First-principles data

crystal  symmetry  case  experiment  theory  remark  result
Bi2Te3  -  sheet, two layers, parallel, Te over Bi  -  r2SCAN+D3(BJ)  -  theoretical minimum direct band gap 0.948 eV
HgPbTe2  -  isolated sheet, two layers, parallel, Te over a hollow  -  r2SCAN+rVV10  doubtful  valence band maximum below the vacuum level 5.33 eV
TiSiO4  Cmmm  -  -  PBE  -  directional harmonic mean hole mass ⟨1/mh*⟩⁻¹ 1.898 mₑ
SnZrHf2H8  R-3m, No. 166  1 + 1 superlattice  -  LDA  -  density of states N(E) averaged over approximately EF ± 0.4 eV 0.276 states/eV per atom
Ni2PtIrGeSi3  Pm, No. 6  1 + 1 superlattice  -  WC  -  density of states N(E) averaged over approximately EF ± 0.4 eV 0.265 states/eV per atom
GaInSSe  -  isolated sheet, two layers, parallel, Se over a hollow  -  PBE+D3(BJ)  doubtful  valence band maximum below the vacuum level 6.18 eV
MoSeTe  -  isolated sheet, two layers, parallel, Te over Mo  -  PBE+SOC  doubtful  valence band maximum below the vacuum level 5.35 eV
SnTaSrBaO6  P4mm, No. 99  1 + 1 superlattice  -  LDA  -  theoretical band gap 0.00 eV
TiSSe  -  isolated sheet, two layers, parallel, S over Ti  -  rev-vdW-DF2  -  density of states N(E) averaged over approximately EF ± 0.2 eV 0.228 states/eV per atom; interlayer binding energy of the bilayer 0.330 J/m2
Cu2CeSiGe  I4mm, No. 107  -  -  LDA  -  theoretical band gap 0.00 eV
wurtzite HgSe  P63mc  -  HgSe (F-43m): volume = 28.15 Å³/atom (diffraction)  PET-OMAD-S+D3(BJ) (machine-learned potential)  -  V/N 27.9 A^3/atom
PtFeB2  Pmc21, No. 26  -  -  PBE  doubtful  density of states N(E) averaged over approximately EF ± 0.4 eV 0.411 states/eV per atom
Ir6LuDyB4  P6/mmm, No. 191  1 + 1 superlattice  -  PET-OMat-S (machine-learned potential)  -  V/N 13.5 A^3/atom
H2CaCdO2Cl2  P3m1, No. 156  1 + 1 superlattice  -  PBE  -  CBM effective mass 0.47 mₑ
GaAgSTe  P3m1, No. 156  -  -  PBE  doubtful: it includes the strain energy of another functional's geometry  E_f -0.11 eV atom⁻¹
HCaOCl  P63mc, No. 186  -  -  r2SCAN+D3(BJ)  -  CBM effective mass 0.42 mₑ
TiSi2C3  P63mc, No. 186  -  -  PBEsol  -  E_f -0.14 eV atom⁻¹
Cu2YSiGe  I4mm, No. 107  -  -  r2SCAN  doubtful: it includes the strain energy of another functional's geometry  E_f -0.60 eV atom⁻¹
VSSe  -  isolated sheet, two layers, turned 180°, Se over Se  -  LDA  -  density of states N(E) averaged over approximately EF ± 0.2 eV 0.743 states/eV per atom; spin polarization ratio near the Fermi energy 2.00 %; maximum site-projected spin moment 0.418 μB
CdBr2  -  isolated sheet, two layers, parallel, Br over a deeper Br  -  r2SCAN+D3(BJ)  -  interlayer binding energy of the bilayer 0.186 J/m2
BaSrZr2O6  P4/mmm  -  -  PBE  -  theoretical band gap 3.31 eV
SnGeSeTe  Pm  -  -  LDA  doubtful  CBM effective mass 0.21 mₑ
MgSrCa2Si2  Pmc21, No. 26  1 + 1 superlattice  -  optB88-vdW  doubtful: it includes the strain energy of another functional's geometry  E_f -0.41 eV atom⁻¹
zinc-blende AlAs  -  -  volume = 22.67 Å³/atom (diffraction)  PBE  -  V/N 23.5 A^3/atom